First-principles data

* orthorhombic HfSiC<sub>2</sub> (Pmc2<sub>1</sub>, #26), (010) surface, 18.6 Å slab: revTPSS (remark: doubtful: it includes the strain energy of another functional's geometry) surface energy σ 2.11 J m-2
* trigonal U<sub>2</sub>AsN<sub>2</sub> (P-3m1, #164): DFT-PBEsol D(E) averaged from about 0.2 eV below to about 0.2 eV above E<sub>F</sub> 1.698 states/eV per atom, degree of spin polarisation around E<sub>F</sub> 62.19 %, maximum site-projected spin moment 1.038 μB [expt.: ordered moment 1.3 μB (for U, 4.2 K)]
* tetragonal Ti-Nb-Zn compound Ti<sub>9</sub>NbZn<sub>2</sub> (P4/mmm, #123), magnesium dopant on a titanium site (MgTi) (site 2 of 4), on 1 of 18 sublattice sites: DFT-r2SCAN length of lattice vector a 4.024 Å, lattice parameter c 12.37 Å, average bond length at the dopant site (12 nearest neighbors) 2.858 Å, ΔV<sub>atom</sub>/V<sub>atom</sub> 0.664 %
* ZrTiS4 (P2/m), sheet, 1 layer: DFT (LDA) CBM depth below vacuum 5.95 eV
* trigonal Au-Cu-Sn-Bi compound Au<sub>2</sub>Cu<sub>4</sub>Sn<sub>5</sub>Bi (P3m1, #156), neutral missing gold atom (VAu) (site 1 of 2), cell size N<sub>atoms</sub> = 36: r2SCAN+SOC D(E) averaged from about 0.4 eV below to about 0.4 eV above E<sub>F</sub> 0.350 states/eV per atom
* Au-In-Bi compound AuIn<sub>8</sub>Bi<sub>2</sub>, (100) slab, slab thickness of about 8 Å, indexed in the ordered cell, In atoms nearest the surface replaced with Ga: v2-sregTM computed electronic band gap 0.00 eV
* LiOH (P4/nmm), neutral H vacancy, 24-atom cell, from the pure elements: DFT (LDA) (remark: doubtful: it includes the strain energy of another functional's geometry) energy of formation 3.60 eV
* rhombohedral YScCS (R3m, #160), (11-20) surface, 3.6 Å slab: WC valence band maximum below the vacuum level 3.34 eV
* HfTe5 (Cm), sheet, 1 layer: r2SCAN+rVV10 valence band maximum below the vacuum level 4.93 eV
* orthorhombic Sc-Pd compound ScPd (Cmcm, #63), (010) surface, 9.8 Å slab: HSEsol computed electronic band gap 0.00 eV [expt.: bulk ScPd (CsCl type, Pm-3m): band gap 0 eV (a metal, no gap)]
* orthorhombic GeCu<sub>2</sub>O<sub>4</sub> (Fddd, #70): BEEF-vdW maximum site-projected spin moment 0.581 μB [expt.: GeCu2O4 (I41/amd): ordered moment 0.89 μB (for Cu, roughly, at 2 K, by neutron diffraction, on a powder)]
* Ba2ZnAl (R3m), (11-20) surface, 8.9 Å film: DFT-PBEsol D(E) averaged from about 0.2 eV below to about 0.2 eV above E<sub>F</sub> 1.166 states/eV per atom
* monoclinic Sc<sub>4</sub>BiTe<sub>2</sub>Se (P2/m, #10), tungsten dopant on a bismuth site (WBi), on 1 of 4 sublattice sites: DFT-r2SCAN length of lattice vector a 7.149 Å, unit-cell edge length b 4.102 Å, lattice parameter c 7.118 Å, average bond length at the dopant site (6 nearest neighbors) 2.580 Å, ΔV<sub>atom</sub>/V<sub>atom</sub> -0.095 %
* La2O3-type diuranium trinitride, (0001) surface, 5.7 Å slab: rVV10 surface energy σ 1.41 J m-2
* monoclinic CaV<sub>4</sub>O<sub>10</sub> (calcium vanadium oxide) (Pm, #6): HSE12s maximum site-projected spin moment 0.792 μB
* monoclinic V-Mo-Mn compound V<sub>6</sub>Mo<sub>2</sub>Mn (C2/m, #12), (010) surface, 6.4 Å slab: WC work function Φ 4.52 eV